{"formula": "monoclinic Al6SbPAs4", "sg": "Cm, monoclinic", "xc": "PET-MAD-S 1.6 (machine-learned potential)", "volume per atom [Å³ per atom]": 23.5}
{"formula": "monoclinic ZrSnSe4", "sg": "C2/m, monoclinic", "xc": "PBE+D3(BJ)", "volume per atom [Å³ per atom]": 25.2}
{"formula": "trigonal MoGeC2", "sg": "P3m1, trigonal", "xc": "PET-OMat-S (machine-learned potential)", "volume per atom [Å³ per atom]": 12.6}
{"formula": "cubic Mg3CdF8", "sg": "Pm-3m, cubic", "xc": "CHGNet 0.3.0 (machine-learned potential)", "volume per atom [Å³ per atom]": 11.4}
{"formula": "hexagonal HfAl", "sg": "P-6m2, hexagonal", "xc": "r2SCAN+D3(BJ)-ATM", "volume per atom [Å³ per atom]": 19.2}
{"formula": "tetragonal Hf5ZrN8", "sg": "I-4, tetragonal", "xc": "PET-OMat-S (machine-learned potential)", "volume per atom [Å³ per atom]": 15.6}
{"formula": "rhombohedral GaBN2", "sg": "R3m, rhombohedral", "xc": "PBEsol", "volume per atom [Å³ per atom]": 8.6}
{"formula": "cubic Mg3P2", "sg": "Pn-3m, cubic", "experiment": "volume 20.75 Å³/atom (diffraction)", "xc": "PW91", "volume per atom [Å³ per atom]": 21.8}
{"formula": "orthorhombic CoNiCu2", "sg": "Pmm2, orthorhombic", "xc": "EAM (force field)", "volume per atom [Å³ per atom]": 11.4}
{"formula": "tetragonal Zr3TiO8", "sg": "I-42m, tetragonal", "xc": "PET-MAD-S 1.6+D3(BJ) (machine-learned potential)", "volume per atom [Å³ per atom]": 11.0}
{"formula": "monoclinic Ge3SnSi2N8", "sg": "Pm, monoclinic", "xc": "PBEsol", "volume per atom [Å³ per atom]": 12.3}
{"formula": "orthorhombic Y3NbO7", "sg": "Cmcm, orthorhombic", "xc": "PBEsol", "volume per atom [Å³ per atom]": 12.8}